Simulation summary

According to DFT-HSE06, the barium erbium oxide Ba2Er2O5 (C2/m) (+2.25% biaxial strain in (010), no Poisson relaxation) has a largest local magnetic moment (spin contribution) of 2.968 μB.
According to DFT (LDA), TiO2 (titania) (R3m) (in the MoO2 lattice) has a calculated band-gap energy of 0.78 eV. When unstrained TiO2 (phase not stated) is measured, the band gap is 2.9 eV.
At the DFT-PBEsol level, NaGeH3 (germylsodium) (P21/m) (remark: doubtful: it relaxed to a cell whose proportions differ from the given one's by over 8%) shows a static dielectric constant of 9.5.
At the optB88-vdW level, WSe3 (Im-3) (remark: doubtful: it includes the strain energy of another functional's geometry) shows a ΔE_f of -0.17 eV/atom.
According to N12, Ta3V2 intermetallic (Fmmm) has a density of states N(E) averaged over approximately E_F ± 0.4 eV of 1.534 states/eV per atom.
At the PBEsol+DMFT level, FeZn intermetallic (Pm-3m) shows a maximum dynamically screened moment of a d shell in the paramagnetic state of 1.871 μB, a largest instantaneous d-electron local moment of 2.307 μB and a quasiparticle mass enhancement of 4.220.
At the HSEsol level, Sn2TaSb3O12 (P1) (remark: doubtful: it includes the strain energy of another functional's geometry) shows a mixing enthalpy with respect to C2/c SnSb2O6 and C2/c SnTa2O6 of -14.50 meV/atom.
According to DFT-r2SCAN, magnesium metasilicate post-perovskite (Cmcm) has a frequency of the lowest Γ-point optical mode (negative values denote imaginary frequencies) of 206.7 1/cm.
At the DFT-r2SCAN level, YAgSSe (R-3m) shows a crystal density of 5.473 g/cm³, a mean nearest-neighbor separation of 2.697 Å, a lattice parameter a of 4.401 Å, a cell parameter along the c axis of 33.41 Å and a shortest interatomic distance involving Ag of 2.726 Å.
According to r²SCAN+rVV10, CoGa2 intermetallic (P4/mmm) (ε_biax = -1% in the (110) plane) has a density of states N(E) averaged over approximately E_F ± 0.2 eV of 0.500 states/eV per atom, a mean Fermi velocity ⟨v_F⟩ of 5.620 10⁵ m/s, a Drude ħω_p (rms average over x, y and z) of 6.002 eV, a ⟨ρλ⟩ (orientational average) of 9.265 10⁻¹⁶ Ω m², an elastic strain energy of 2.256 meV/atom and a mean in-plane stress (negative in compression) of -2.559 GPa.
According to DFT-HSE06, MgAu2Al intermetallic (P63/mmc) has a frequency of the lowest Γ-point optical mode (negative values denote imaginary frequencies) of 42.56 1/cm.
At the rev-vdW-DF2 level, TaNbV4 (F-43m) shows a density of states N(E) averaged over approximately E_F ± 0.2 eV of 1.538 states/eV per atom.
According to r²SCAN+rVV10, the sodium molybdenum thallium fluoride NaMoTl2F6 (Fm-3m) (ε_biax = +2% in the (111) plane) has a calculated band-gap energy of 1.67 eV.
According to DFT-PBEsol, ZnO (zinc(II) oxide) (F-43m) (uniaxially strained by +4.5% along [001]) has an average volume per atom of 11.8 A^3/atom. In experiments on unstrained ZnO (P63mc), the volume is 11.90 Å³/atom (298 K, diffraction).
According to MACE-MPA-0 (machine-learned potential), RbAuSeTe2 (C2/c) has an average volume per atom of 37.2 A^3/atom.
At the DFT-r2SCAN level, the hafnium palladium phosphide HfPd2P2 (P-3m1) shows an average volume per atom of 16.4 A^3/atom.
At the GLLB-SC level, MgGeAs2 (I-42d) (at 4.5 GPa) shows a calculated E_g (direct) of 2.015 eV.
According to DFT-HSE06, AgGeSb (P213) (remark: doubtful: this method may have relaxed the cell to another structure than the given one; without LO-TO splitting) has a highest phonon wavenumber at q = 0 (without LO–TO splitting) of 147 1/cm.
At the r²SCAN+SOC level, Pb2SiGe3 (Cm) (at a pressure of 6 GPa) shows a density of states N(E) averaged over approximately E_F ± 0.2 eV of 0.051 states/eV per atom.
According to DFT-r2SCAN, WPt3 intermetallic (Pmmm) has a frequency of the lowest Γ-point optical mode (negative values denote imaginary frequencies) of 84.89 1/cm.
At the DFT-r2SCAN level, Cs2PbClI5 (I4mm) shows an average volume per atom of 45.2 A^3/atom.
According to DFT (LDA), the lithium magnesium indium oxide LiMgInO3 (Imm2) (remark: doubtful: it includes the strain energy of another functional's geometry) has a ΔE_f of -2.34 eV/atom.
According to GFN1-xTB (tight binding), 1T-titanium(IV) sulfide (P-3m1) (strained +1.2% in shear between [1-100] and [11-20]) has a density of states N(E) averaged over approximately E_F ± 0.2 eV of 1.665 states/eV per atom, a mean Fermi velocity ⟨v_F⟩ of 0.492 10⁵ m/s, an elastic strain energy of 0.354 meV/atom and a σ_shear of 0.544 GPa.
At the r²SCAN+D3(BJ) level, Cd2Hg3S3Se2 (Imm2) (+2.4% biaxial strain in the (001) plane) shows a calculated band-gap energy of 0.17 eV.
According to DFT-HSE06, the vanadium copper silicide V2CuSi (P4/mmm) has an average volume per atom of 12.4 A^3/atom.
According to DFT-r2SCAN, the titanium molybdenum tantalum silicide TiMo2TaSi4 (Pmm2) has a density of states N(E) averaged over approximately E_F ± 0.2 eV of 0.427 states/eV per atom.
At the r²SCAN+SOC level, CoAl2 intermetallic (Cmcm) shows an average volume per atom of 12.6 A^3/atom.
At the DFT-HSE06 level, the indium vanadium selenide InVSe2 (P-6m2) (strained +0.75% in shear between [0001] and [1-100]) shows a frequency of the lowest Γ-point optical mode (negative values denote imaginary frequencies) of 23.57 1/cm.
At the BLYP level, Zn2SSe (I-42d) (remark: doubtful: the differences between the cells may be largely numerical noise or rounding) shows a frequency of the lowest Γ-point optical mode (negative values denote imaginary frequencies) of 54.68 1/cm.
At the DFT-PBEsol level, Mg2GeSiN4 (I-4) shows a calculated band-gap energy of 3.39 eV.
According to DFT-HSE06, HfNiAs (P63/mmc) has an incompressibility of 172 GPa.
At the BEEF-vdW level, Ca2Mg2AgAu3Zn2 (C2) shows an average volume per atom of 22.3 A^3/atom.